DFT results

[PET-OMat-S (machine-learned potential)] tetragonal barium peroxide (space group I4/mmm, no. 139), +3% [110] uniaxial strain: volume per atom = 18 Å3/atom [experimental value: unstrained BaO2 (I4/mmm): volume 16.52 Å³/atom (diffraction)]
[r2SCAN+rVV10] rutile-type tungsten dioxide, pressurized to 2.5 GPa: volume per atom = 11 Å3/atom [experimental value: WO2 (P21/c) at ambient pressure: volume 11.09 Å³/atom (diffraction)]
[PBE+U] Sn5HfCr4O15 (space group Cm): volume per atom = 13 Å3/atom
[GGA-PBE] Bi2MnFeO6 (space group P4/mmm): volume per atom = 12 Å3/atom
[rev-vdW-DF2] WReS4 (space group P-6m2, no. 187): volume per atom = 18 Å3/atom
[GGA-PBEsol] Li5AgCl6 (space group P-3m1, no. 164), -1.5% [1-100] uniaxial strain: volume per atom = 17 Å3/atom
[PBE+U] CaNiV3O8 (space group R-3m, no. 166): volume per atom = 13 Å3/atom
[GGA-PBE] LaPdAl3 (space group I4mm, no. 107): volume per atom = 21 Å3/atom
[GGA-PBEsol] TiGeO4 (space group Cmmm, no. 65), under biaxial strain of +0.5% in the (010) plane: volume per atom = 10 Å3/atom
[revPBE] K4Cd2CS2 (space group P4/mmm), at 0.5 GPa: volume per atom = 29 Å3/atom
[GFN1-xTB (tight binding)] h-boron nitride: volume per atom = 9 Å3/atom [experimental value: volume 9.04 Å³/atom (diffraction)]
[optB88-vdW] BaPbTi2O6 (space group P4/mmm, no. 123): volume per atom = 13 Å3/atom
[PET-MAD-S 1.6 (machine-learned potential)] LiAg3H4F8 (space group R-3m, no. 166), pressurized to 6 GPa: volume per atom = 11 Å3/atom
[GGA-PBEsol] YScN2 (space group R-3m, no. 166): volume per atom = 13 Å3/atom
[GGA-PBE] Ti2NbVSi4 (space group Pmmm, no. 47), under biaxial strain of +1.5% in the (001) plane: volume per atom = 15 Å3/atom
[r2SCAN meta-GGA] layered LiRhO2 (space group R-3m): volume per atom = 9 Å3/atom
[PBE+D3(BJ)] ordered NaBeAs0.5Sb0.5 (space group P-6m2, no. 187): volume per atom = 20 Å3/atom
[GGA-PBE] ordered Ba0.5Sr0.5ZrO3 (space group Fm-3m, no. 225): volume per atom = 15 Å3/atom
[DFT-LDA] ordered In0.75Ga0.25S (space group I-42m, no. 121): volume per atom = 22 Å3/atom
[PET-MAD-S 1.6 (machine-learned potential)] PtNiGeSi (space group Pm, no. 6), under biaxial strain of -1.2% in the (001) plane: volume per atom = 14 Å3/atom
[GGA-PBEsol] AuAg2Sn (space group Pmm2, no. 25), under biaxial strain of +1.6% in the (010) plane: volume per atom = 19 Å3/atom
[GGA-PBEsol] MoGeSi (space group I4mm, no. 107), under biaxial strain of +3% in the (001) plane: volume per atom = 15 Å3/atom
[GGA-PBEsol] LaAs3O8 (space group Cm): volume per atom = 13 Å3/atom
[GGA-PBEsol] AgCuPdSn (space group Pmm2, no. 25): volume per atom = 16 Å3/atom